Task: estimate the r2SCAN result for Zr2N2Te (space group Cmcm, No. 63).
Answer: volume 16.8 Å³/atom

Q: What does PBEsol give for Cd2Ge2P3As (space group C2, No. 5)?
A: The volume is 22.8 Å³/atom.

Q: What does r2SCAN give for CuInTeS (space group Cc, No. 9)?
A: The volume is 25.4 Å³/atom.

Task: estimate the HSE06 result for BPSe4 (space group I-4, No. 82).
Answer: volume 23.1 Å³/atom

Q: What does PET-OMAD-S (machine-learned potential) give for PbSnS2 (space group Pmmn)?
A: The volume is 24.6 Å³/atom.

Q: What does HSE06 give for NaO2Cl (space group C2/c)?
A: The volume is 15.6 Å³/atom.

Q: What does HSE06+D3 give for LaFCl2 (space group Cmcm, No. 63)?
A: The volume is 24.5 Å³/atom.

Task: estimate the r2SCAN result for ScAl2Si2 (space group P-3m1).
Answer: volume 18.4 Å³/atom

Task: estimate the r2SCAN result for CaMg5Cu2 (space group Immm, No. 71).
Answer: volume 21.5 Å³/atom

Task: estimate the r2SCAN50 result for RbKZrCl6 (space group I-4, No. 82).
Answer: volume 28.8 Å³/atom

Q: What does PBEsol give for YTaSe4 (space group C2/c, No. 15)?
A: The volume is 23.9 Å³/atom.

Q: What does r2SCAN give for HfTa2Nb2 (space group R-3m, No. 166)?
A: The volume is 18.7 Å³/atom.

Q: What does SevenNet-l3i5 (machine-learned potential) give for TiPdGe (space group P-6m2)?
A: The volume is 15.9 Å³/atom.
When TiPdGe (P-62m) is measured, the volume is 15.52 Å³/atom (293 K, diffraction).

Task: estimate the r2SCAN+D3(BJ) result for AgSb2Te4 (space group R-3m, No. 166).
Answer: volume 29.8 Å³/atom

Q: What does HSE12s give for Cu2Au2In5Sn3 (space group Fmm2, No. 42)?
A: The volume is 23.0 Å³/atom.

Q: What does r2SCAN give for Ag4Hf2S4TeSe (space group Cm, No. 8)?
A: The volume is 24.1 Å³/atom.

Task: estimate the PBEsol result for Pt5Pd (space group P2/m, No. 10).
Answer: volume 15.1 Å³/atom

Q: What does r2SCAN give for NaCaP (space group F-43m, No. 216)?
A: The volume is 25.7 Å³/atom.

Task: estimate the SOGGA result for Sn3PbSi2 (space group I-4m2).
Answer: volume 29.9 Å³/atom

Q: What does PET-OMat-S+D3(BJ) (machine-learned potential) give for CuIn2AsTe2 (space group F222)?
A: The volume is 29.4 Å³/atom.

Task: estimate the PET-OMAD-S (machine-learned potential) result for NaTlCl4 (space group I4_1/a, No. 88).
Answer: volume 26.3 Å³/atom

Task: estimate the PBEsol result for KNaRu2O6 (space group C2/c, No. 15) (remark: not the ground state).
Answer: volume 18.6 Å³/atom

Q: What does MACE-MPA-0 (machine-learned potential) give for lutetium(III) telluride (space group Fddd, No. 70)?
A: The volume is 33.8 Å³/atom.

Task: estimate the HSE06 result for K2Ag2GeSe4 (space group Fddd).
Answer: volume 28.8 Å³/atom

Q: What does PBEsol give for MgTl2SiTe2Se2 (space group C2)?
A: The volume is 28.1 Å³/atom.

Q: What does PBEsol give for RbMgCrBr6 (space group P312, No. 149)?
A: The volume is 32.7 Å³/atom.

Q: What does optB88-vdW give for CuAg (space group Pmma, No. 51)?
A: The volume is 15.0 Å³/atom.

Q: What does EAM (force field) give for MoFe2Pt3 (space group P4/mmm, No. 123)?
A: The volume is 13.8 Å³/atom.

Task: estimate the HSE06 result for TlInSc2O4 (space group Cm, No. 8).
Answer: volume 17.6 Å³/atom

Task: estimate the PET-OMat-S (machine-learned potential) result for VRh3 (space group P63/mmc).
Answer: volume 13.7 Å³/atom
As measured, VRh3 (Pm-3m) has a volume of 13.66 Å³/atom (diffraction).

Task: estimate the EAM (force field) result for TiCoNi2Al2 (space group Cmmm).
Answer: volume 13.7 Å³/atom

Task: estimate the r2SCAN result for Mg4LaIr2 (space group P42/mnm).
Answer: volume 20.3 Å³/atom